DFT results

Task: estimate the r²SCAN+rVV10 result for CoSe [F-43m].
Answer: highest magnetic moment on any atom 2.21 μB, μ_0M_s 0.00 T and E(lowest non-FM order) − E(FM) -204 meV per magnetic atom

Q: What does r²SCAN give for monoclinic Fe3Mn6Se10 [P2]?
A: The enthalpy of formation is -0.7 eV per atom.

Task: estimate the r²SCAN+rVV10 result for monoclinic Li4RbBr5 [P2_1].
Answer: total magnetic moment per atom 0.0 μB/atom

Q: What does GGA-PBE give for akimotoite (MgSiO3)?
A: The atomic volume is 9 Å³/atom.
Experiment gives it a volume of 8.75 Å³/atom (diffraction).

Q: What does r²SCAN+U give for orthorhombic Mn8Rb7F23 [Amm2]?
A: The highest magnetic moment on any atom is 4.24 μB, the μ_0M_s is 0.00 T and the E(lowest non-FM order) − E(FM) is -26 meV per magnetic atom.

Task: estimate the r²SCAN with spin-orbit coupling, self-consistent result for hexagonal OsCsO3 [P6_3/mmc].
Answer: magnetic anisotropy energy density K calculated self-consistently with r²SCAN -34.12 MJ/m³ and self-consistent r2SCAN magnetic anisotropy energy per magnetic atom -19.64 meV

Task: estimate the r²SCAN+U result for trigonal Tc2TiO6 [P-31m] (non-spin-polarized).
Answer: atomic volume 10 Å³/atom

Q: What does r²SCAN+rVV10 give for TlP4Cl [P21/m]?
A: The bulk modulus B_0 is 25 GPa.

Task: estimate the GGA-PBE result for cubic AlNi4Ti3 [Im-3m].
Answer: total magnetic moment per atom 0.0 μB/atom

Task: estimate the r²SCAN+rVV10 result for Be2CrO4F2 [P31m].
Answer: volumetric mass density 3.24 g cm⁻³, ΔE vs. competing phases 210 meV per atom and cohesive energy 5.14 eV per atom

Q: What does HSE give for monoclinic Lu4B2O9 [P2_1/c]?
A: The atomic volume is 11 Å³/atom.

Q: What does HSEsol give for cubic BiNaRb2F6 [Fm-3m]?
A: The enthalpy of formation is -2.7 eV per atom.

Task: estimate the HSE result for orthorhombic Mg2PoTe [Pna2_1].
Answer: calculated lowest direct bandgap 2.58 eV

Q: What does r²SCAN give for cubic BeIr2Zr [Fm-3m]?
A: The atomic volume is 15 Å³/atom.

Q: What does r²SCAN give for monoclinic NiTh3As6 [P2_1/m]?
A: The atomic volume is 22 Å³/atom.

Task: estimate the HSE result for monoclinic GeSiO4 [C2].
Answer: calculated energy band gap 6.2 eV